Hf-Ni-Ga compound Hf2NiGa8 [P4/mmm] by PBE -> atomic volume 16.7 A^3/atom
Pb3ZrTi2O9 [Pm], +1.2% biaxial strain in the (001) plane by MACE-MPA-0+D3(BJ) (machine-learned potential) -> atomic volume 13.8 A^3/atom
anatase-type SnO2, uniaxial [110] strain of -2% by PBEsol -> atomic volume 13.7 A^3/atom; vs experiment: unstrained SnO2 (P42/mnm): volume = 11.92 Å³/atom (diffraction)
beta-tridymite SiO2 [P63/mmc], +1.6% uniaxial strain along [0001] by PET-OMAD-S (machine-learned potential) -> atomic volume 17.3 A^3/atom; vs experiment: unstrained SiO2 (P63/mmc): volume = 15.23 Å³/atom (diffraction)